Computed values

| Crystal | Space group | Case | Functional | Remark | Result | experiment |
|---|---|---|---|---|---|---|
| Na2GeO3 | Cmc21 | - | GGA-PBEsol | - | volume 13.9 Å³/atom | volume = 13.83 Å³/atom (diffraction) |
| InGaAlP3 | P3m1 | biaxially strained by +2% in the (10-10) plane, cell otherwise fixed | GGA-PBEsol | - | mean distance to the nearest neighbour 2.416 Å; shortest distance from In to its first shell of neighbours 2.505 Å; longest distance from In to its first shell of neighbours 2.587 Å | - |
| Fe2Mn3 | I4/mmm | - | GGA-PBE | not the ground state | density 8.258 g/cm³; mean distance to the nearest neighbour 2.419 Å; lattice constant a 2.810 Å; lattice constant c 14.08 Å; mean distance from the Mn site to its first shell of neighbours 2.559 Å | - |
| LiNbO3-type LiTaO3 | - | - | GGA-PBE | - | lattice constant a 5.192 Å; lattice constant c 13.92 Å; density 7.232 g/cm³; mean distance to the nearest neighbour 1.952 Å; shortest distance from Ta to its first shell of neighbours 1.923 Å; longest distance from Ta to its first shell of neighbours 2.091 Å | a = 5.159, c = 13.745 Å (powder XRD), density = 7.45 g/cm³ (3m, single crystal) |
| Sc2Ru3Co3C2 | P-4m2 | - | PET-OMat-S (machine-learned potential) | - | shear modulus (Hill average) 111.5 GPa; Young's modulus (Hill average) 284.3 GPa; elastic constant C11 397.9 GPa; elastic constant C12 116.6 GPa; elastic constant C13 117.0 GPa; elastic constant C33 391.9 GPa | - |
| four-layer hexagonal BaRuO3 | - | - | GGA-PBEsol | - | lattice constant a 5.703 Å; lattice constant c 9.455 Å; density 7.142 g/cm³; mean distance to the nearest neighbour 2.159 Å | a = 5.729, c = 9.5 Å (4-layer polytype, single crystal, single-crystal X-ray diffraction) |
| ZrTiN | Pmn21 | - | DFT-LDA | doubtful: it includes the strain energy of another functional's geometry | energy of formation -1.68 eV/atom | - |
| WMo | Cmmm | -0.75% biaxial strain in the (010) plane | LAK | - | density of states within about 0.2 eV of the Fermi level 0.433 states/eV per atom; mean Fermi velocity 8.032 10⁵ m/s; mean in-plane stress, positive in tension -3.696 GPa | - |
| La5LuO9 | R3 | - | MACE-MPA-0 (machine-learned potential) | - | volume 15.9 Å³/atom | - |
| WMoTe4 | P-6m2 | - | DFT-LDA | doubtful | hole mass (harmonic mean over directions) 1.443 m_e | - |
| In3P2Sb | I-4m2 | at 1.5 GPa | GGA-PBEsol | - | change in volume -2.484 % | - |
| SrSnO3 | Imma | biaxially strained by -4.5% in the (001) plane, cell otherwise fixed | PET-OMat-S (machine-learned potential) | without LO-TO splitting | top optical phonon 801 cm-1 | - |
| Al4Ga3Sb5As2 | R3m | - | PET-OMat-S (machine-learned potential) | - | bulk modulus 50 GPa | - |
| Sr2CoVO6 | P4/mmm | - | PET-OMat-S (machine-learned potential) | - | shear modulus (Hill average) 78.10 GPa; Young's modulus (Hill average) 193.5 GPa; elastic constant C11 234.7 GPa; elastic constant C12 109.7 GPa; elastic constant C13 77.44 GPa; elastic constant C33 151.2 GPa | - |
| Sr2TiSnO6 | I4/m | at 4 GPa | rigid-ion Morse (force field) | - | volume 12.4 Å³/atom | - |
| Mg4CuGaO6 | P2/m | - | mBJ | doubtful | hole mass (harmonic mean over directions) 4.164 m_e | - |